We ran r2SCAN+rVV10 on Zr2AsTe2 [P-3m1] and found that its formation energy is -1.2 eV per atom.

We ran r2SCAN meta-GGA on Fe5O5(OH)3 [Cm] and found that its formation energy is -1.4 eV per atom.

When monoclinic Sr₃H₂Br₄ [P2₁/m] (no spin) is calculated with GGA-PBE, the formation energy is -1.6 eV per atom.

When rhombohedral SnSbAs₂ [R3̄m] is calculated with r2SCAN meta-GGA, the formation energy is 0.0 eV per atom.

We ran r2SCAN+rVV10 on monoclinic SrIBr (strontium bromide iodide) [P2₁/c] and found that its formation energy is -2.2 eV per atom.

When CsFeGeO4 [Cc] is calculated with r2SCAN+U, the formation energy is -1.9 eV per atom.

When tetragonal Li₂Ti₂O₅ (lithium dititanate) [P4/nmm] is calculated with HSE06 hybrid DFT, the formation energy is -2.9 eV per atom.

When cubic V₃CrO₆ [Ia3̄] is calculated with r2SCAN meta-GGA, the formation energy is -2.6 eV per atom.

We ran r2SCAN meta-GGA on KMgAs [P4/nmm] and found that its formation energy is -0.9 eV per atom.

When orthorhombic AgKCsSb [Ama2] is calculated with r2SCAN+rVV10, the formation energy is -0.5 eV per atom.

We ran r2SCAN+rVV10 on monoclinic AlNiKF₆ [C2/m] and found that its formation energy is -3.2 eV per atom.

When orthorhombic PtNbSi [Pnma] is calculated with r2SCAN meta-GGA, the formation energy is -0.9 eV per atom.

Experiment gives Gd2Ti2O7 (Fd-3m) a formation enthalpy of -3823 kJ/mol (high-temperature oxide melt solution calorimetry). We ran r2SCAN meta-GGA on pyrochlore gadolinium titanate and found that its formation energy is -3.6 eV per atom.

When orthorhombic VO(OH) (vanadium(III) oxyhydroxide) [Pmn2₁] is calculated with r2SCAN+rVV10, the formation energy is -2.1 eV per atom.

When rhombohedral Pb₃Cs₅F₁₅ [R3m] is calculated with r2SCAN+rVV10, the formation energy is -2.7 eV per atom.

We ran r2SCAN meta-GGA on hexagonal Be₃MnMo₂ [P6₃/mmc] and found that its formation energy is -0.2 eV per atom.

We ran r2SCAN meta-GGA on cubic VNiK₂F₆ [Fm3̄m] and found that its formation energy is -2.9 eV per atom.

We ran r2SCAN+U on NiHfCl6 [R-3] and found that its formation energy is -1.6 eV per atom.

Experiment gives MoSi2 (I4/mmm) a formation enthalpy of -131.4 kJ/mol (298 K). We ran r2SCAN meta-GGA on α-molybdenum disilicide [I4/mmm] and found that its formation energy is -0.5 eV per atom.

We ran r2SCAN meta-GGA on hexagonal Hg (elemental mercury) [P6₃/mmc] and found that its formation energy is 0.0 eV per atom.

When Na2CrO4 (Cmcm) is measured, the formation enthalpy is -1342.2 kJ/mol, or -1.9873 eV/atom (298 K). We ran r2SCAN meta-GGA on orthorhombic Na₂CrO₄ (disodium chromate) [Cmcm] and found that its formation energy is -2.1 eV per atom.

We ran r2SCAN meta-GGA on orthorhombic LuLiO₂ [Pbca] and found that its formation energy is -3.2 eV per atom.

We ran r2SCAN+rVV10 on trigonal ordered Rb₀.₅K₁.₅PtC₂ [P3m1] and found that its formation energy is -0.1 eV per atom.

When trigonal WHfBaO₆ [P312] is calculated with PBE0, the formation energy is -2.9 eV per atom.

We ran r2SCAN meta-GGA on trigonal Nb₂TlCTe₂ [P3̄m1] and found that its formation energy is -0.5 eV per atom.

Experiment gives NiTe (P63/mmc) a formation enthalpy of -8.52 kcal/mol (NiAs type, 298 K). We ran r2SCAN meta-GGA on hexagonal nickel(II) telluride and found that its formation energy is -0.2 eV per atom.

We ran r2SCAN meta-GGA on LiMnCrO4 [Imma] and found that its formation energy is -2.3 eV per atom.

When hexagonal SnPt₂Er [P6₃/mmc] is calculated with r2SCAN meta-GGA, the formation energy is -1.1 eV per atom.

When orthorhombic Rh₂Ru₂Tc₃V [Pmm2] is calculated with r2SCAN meta-GGA, the formation energy is -0.2 eV per atom.

When trigonal IrLa₂I₂ [P3̄m1] is calculated with vdW-DF-cx, the formation energy is -1.2 eV per atom.

Experimentally, Ag2Se (P212121) has a formation enthalpy of -43 kJ/mol (298 K, thermochemical tables). We ran r2SCAN meta-GGA on orthorhombic Ag₂Se (silver(I) selenide) [Pnma] and found that its formation energy is -0.1 eV per atom.

When orthorhombic FeHgI₄ [I222] is calculated with r2SCAN+U+rVV10, the formation energy is -0.4 eV per atom.